According to HSE06, Rb8Mn4F19 in Pm-3m has a calculated band gap of 2.99 eV.
According to HSE06, lanthanum tungsten nitride (LaWN3) in Cmcm has a calculated band gap of 2.33 eV. When LaWN3 (R3c) is measured, the band gap is 1.2 eV (powder).
At the HSE06 level, magnesium tetrafluoroborate (Mg(BF4)2) in C2/m shows a calculated band gap of 10.82 eV.
According to HSE06, CsAuTe in P63/mmc has a calculated band gap of 0.08 eV.
At the r2SCAN+rVV10 level, beta-rhenium tetrachloride shows a calculated band gap of 1.39 eV.
According to HSE06, barium hexafluorohafnate (BaHfF6) in Cmme has a calculated band gap of 9.52 eV.
According to r2SCAN, lead gold oxide (PbAu2O4) in I41/a has a calculated band gap of 0.73 eV.
At the PBE level, Sc3Hf in P63/mmc shows a calculated band gap of 0.00 eV.
According to r2SCAN, zinc palladium oxide (Zn2PdO4) in Imma has a calculated band gap of 0.24 eV.
According to GW (G₀W₀@HSE06), rubidium bromide (Rb5Br7) in P2/m (start: HSE06) has a calculated band gap of 5.28 eV.
According to HSE06, barium dysprosium oxide (Ba3Dy4O9) in R32 (remark: 4f levels left out) has a calculated band gap of 4.72 eV.
According to r2SCAN+U, α-cobalt orthosilicate has a calculated band gap of 2.99 eV.
At the GW (G₀W₀@HSE06) level, cesium hydride (Cs2H17) in Pmm2 shows a calculated band gap of 5.96 eV.
According to evGW0, monosodium phosphate (NaH2PO4) in Fdd2 has a calculated band gap of 9.97 eV.
According to r2SCANh, beryllium titanium nitride (BeTiN2) in Pnma has a calculated band gap of 1.66 eV.
According to HSE06, barium lanthanum bromide (BaLaBr5) in P21/m has a calculated band gap of 4.15 eV.
At the PBE level, Cs2CrO3S in C2/m shows a calculated band gap of 2.05 eV.
At the r2SCAN level, intermetallic W6Ni7Be16 in Fm-3m (NM calculation) shows a calculated band gap of 0.00 eV.
According to r2SCAN+rVV10, TiBr2Cl in P-1 has a calculated band gap of 0.67 eV.
At the r2SCAN level, tungsten molybdenum telluride (WMoTe4) in Pmn21 shows a calculated band gap of 0.00 eV.
According to HSE06, potassium sodium sulfide (KNaS) in Pnma has a calculated band gap of 3.70 eV.
According to HSE06, calcium metaborate (CaB2O4) in I-4 has a calculated band gap of 8.72 eV.
According to r2SCAN+D4, CH3NH3Br2 in P-1 has a calculated band gap of 2.41 eV.
According to HSE06, cesium thorium fluoride (Cs2ThF6) in I4/mmm has a calculated band gap of 7.50 eV.